Compound & Symmetry & System & Theory & Remark & Result & measured \\
\hline
monoclinic ordered WS$_{1.5}$Te$_{0.5}$ & C2/m, no. 12 & - & HSE12s & - & calculated minimum direct energy gap 1.713 eV & - \\
tetragonal WPtAl & I$\bar{4}$m2, no. 119 & germanium substitutional on aluminum (Ge$_\text{Al}$) (next to 6 Pt and 6 W), 1 in 8 & HSEsol & - & mean density of states in a window of roughly ±0.4 eV centred on E$_{F}$ 0.347 states/eV per atom & - \\
monoclinic GeSiC & Cm, no. 8 & neutral silicon vacancy (V$_\text{Si}$) (next to 1 C), 36-atom cell, from the pure elements & HSE06 hybrid DFT & doubtful: it includes the strain energy of another functional's geometry & defect formation enthalpy ΔH$_{f}$ 1.4 eV & - \\
rhombohedral Sc$_{2}$PTe$_{2}$ & R$\bar{3}$m, no. 166 & - & HSE06+D3(BJ) & - & calculated band gap 0.0 eV & - \\
tetragonal Pd$_{5}$Au$_{2}$Cu & I4/mmm, no. 139 & - & EAM (force field) & - & G$_{VRH}$ 43.53 GPa; VRH-averaged elastic modulus E 120.6 GPa; single-crystal elastic constant C11 248.0 GPa; single-crystal elastic constant C12 119.0 GPa; single-crystal elastic constant C13 160.1 GPa; single-crystal elastic constant C33 208.9 GPa & - \\
rhombohedral InGa$_{2}$BAs$_{4}$(11$\bar{2}$0) surface & R3m, no. 160 & 9.8 Å film & r2SCAN meta-GGA & - & calculated minimum direct energy gap 0.899 eV & - \\
hexagonal V$_{2}$W$_{3}$N$_{5}$ & P$\bar{6}$m2, no. 187 & titanium substitutional on vanadium (Ti$_\text{V}$), 1 in 8 & DFT (PBEsol) & doubtful: the cell may not be fully relaxed & substitution energy E$_{sub}$ -1.0 eV & - \\
Na2H4InO4Cl & P4/nmm & - & PBE0 & - & calculated band gap 5.9 eV & - \\
orthorhombic Ca$_{2}$YAu$_{3}$ & Cmmm, no. 65 & neutral yttrium antisite on the calcium site (Y$_\text{Ca}$), 24-atom cell, from the pure elements & r2SCAN meta-GGA & - & defect formation enthalpy ΔH$_{f}$ -0.3 eV & - \\
rhombohedral TaMoS$_{3}$Se & R3m, no. 160 & bromine substitutional on selenium (Br$_\text{Se}$), 1 in 4 & HISS & - & mean density of states in a window of roughly ±0.4 eV centred on E$_{F}$ 0.279 states/eV per atom & - \\
tetragonal Ca$_{5}$Bi$_{2}$O$_{2}$ & P4/mmm, no. 123 & - & SevenNet-0 (machine-learned potential) & - & volume per atom 25 A^3/atom & - \\
monoclinic MgHf$_{5}$N$_{6}$(010) surface & C2/m, no. 12 & 14.2 Å film & DFT (PBEsol) & - & electron work function 3.2 eV & - \\
hexagonal diamond Si & P63/mmc & - & HSE06 hybrid DFT & - & calculated largest spacing between adjacent energy levels near the Fermi level 1.149 eV; calculated E$_{gap}$ (HOMO-LUMO) 1.149 eV & band gap = 1.2 eV (4-layer polytype, optical transmission) \\
cubic VAl$_{12}$(001) surface & Im$\bar{3}$, no. 204 & 7.5 Å film & PET-OMat-S (machine-learned potential) & - & surface energy 1.1 J m-2 & - \\
orthorhombic NbCoAs(010) surface & Pnma, no. 62 & 7.4 Å film & vdW-DF2 & doubtful: it includes the strain energy of another functional's geometry & surface energy 1.3 J m-2 & - \\
hexagonal Mg$_{3}$Y$_{3}$Rh$_{2}$Zn(10$\bar{1}$0) surface & P$\bar{6}$2m, no. 189 & 19.2 Å film & WC & - & mean density of states in a window of roughly ±0.2 eV centred on E$_{F}$ 0.692 states/eV per atom & - \\
Cd5HgTe6 & R3 & neutral Te vacancy (site 4 of 4), 24-atom cell & HSE06 hybrid DFT & - & calculated largest spacing between adjacent energy levels near the Fermi level 1.456 eV; calculated E$_{gap}$ (HOMO-LUMO) 1.456 eV & - \\
rhombohedral CaNi$_{4}$O$_{8}$ & R$\bar{3}$m, no. 166 & gold substitutional on nickel (Au$_\text{Ni}$) (site 1 of 2), 1 in 8 & PBEsol+DMFT & - & highest long-lived on-site d-electron moment in the paramagnetic (PM) phase 1.764 μB; largest unscreened (instantaneous) d-shell local moment 1.835 μB & - \\
rhombohedral VHf$_{2}$TaC$_{4}$(11$\bar{2}$0) surface & R$\bar{3}$m, no. 166 & 7.9 Å film & HSE06 hybrid DFT & - & mean density of states in a window of roughly ±0.2 eV centred on E$_{F}$ 0.167 states/eV per atom & - \\
tetragonal Zr$_{4}$AuGa(101) surface & P4/mcc, no. 124 & 6.3 Å film & r²SCAN+SOC & doubtful: it includes the strain energy of another functional's geometry & surface energy 1.7 J m-2 & - \\
tetragonal CaHf$_{2}$Ir$_{2}$(100) surface & I4/mmm, no. 139 & 8.8 Å film & EV93 & - & calculated band gap 0.0 eV & - \\
orthorhombic Ag$_{7}$Cu$_{3}$(010) surface & Amm2, no. 38 & 7.9 Å film & HSE06 hybrid DFT & - & calculated band gap 0.0 eV & - \\
HfZrCoAs & - & (100) surface slab, about 10 Å thick (on the ordered crystal's own axes), with P for the outermost As & PBEsol+DMFT & - & calculated band gap 0.0 eV & - \\
trigonal La$_{3}$GeS$_{2}$ & P$\bar{3}$m1, no. 164 & - & SOGGA & doubtful: it includes the strain energy of another functional's geometry & heat of formation -1.7 eV atom⁻¹ & - \\